First-principles data

L12 TaIr3 / PBE / average volume per atom: 15.1 Å³/atom [expt.: volume 14.67 Å³/atom (diffraction)]
Al1 B1 N2 (P3m1), (11-20) surface plane, 10.0 Å thin film / r2SCAN / ionization potential: 5.20 eV
Os1 Ta2 V1 (Fm-3m), neutral vacancy on the Ta sublattice, calculated in a cell of 32 atoms / PBE / mean density of states in a window of roughly ±0.4 eV centred on EF: 0.881 states/eV per atom
CaFeOS (P63mc) / PBEsol (remark: not the ground state) / mean density of states in a window of roughly ±0.4 eV centred on EF: 0.606 states/eV per atom / spin polarization near the Fermi level: -75.85 % / maximum site-projected spin moment: 2.895 μ_B
Ge1 S3 Sn1 (P21/c), two-dimensional crystal, 2 ML / PBEsol / electron affinity: 3.97 eV
clinoenstatite-type MgGeO3 / PBE / a: 9.719 Å / b lattice parameter: 9.054 Å / lattice parameter c: 5.228 Å / volumetric mass density: 4.265 g/cm^3 / mean nearest-neighbour distance: 1.820 Å / lattice angle β of the conventional cell: 101.1 degrees [expt.: a = 9.59, b = 8.923, c = 5.155 Å (high clinopyroxene, 40 K, X-ray powder diffraction, on the paper's own axes); MgGeO3 (ilmenite, R-3): density 4.97 g/cm³]
fluorite-type AuGa2, neutral vacancy on the Au sublattice, calculated in a cell of 24 atoms / r2SCAN / mean radial displacement of the defect's first coordination shell (positive outward): -0.205 Å / greatest distance moved by any host atom: 0.205 Å
MnP-type PtSi, (010) surface plane, 3.6 Å thin film / r²SCAN+rVV10 / E_vac − EF: 5.16 eV [expt.: PtSi (Pnma): work function 5.4 eV (approximate mid-value of reported values)]
C1 Cd1 S1 Si1 (P3m1), (11-20) surface plane, 6.7 Å thin film / PET-OMAD-S (machine-learned potential) / surface energy σ: 0.55 J/m2
Nb1 O6 Sr2 Ti1 (P4/mmm), neutral vacancy on the O sublattice (next to 2 Ti), calculated in a cell of 30 atoms / r2SCAN / mean density of states in a window of roughly ±0.4 eV centred on EF: 0.303 states/eV per atom
Cd1 Mg1 O3 Zn1 (P21/m), neutral Zn-on-Mg antisite defect, 24-atom cell, chemical potentials of the pure elements / SevenNet-l3i5+D3(BJ) (machine-learned potential) / ΔEf: 2.92 eV
Hf1 S4 Se2 Sn2 (Cm) / r²SCAN+D3(BJ) / average volume per atom: 23.8 Å³/atom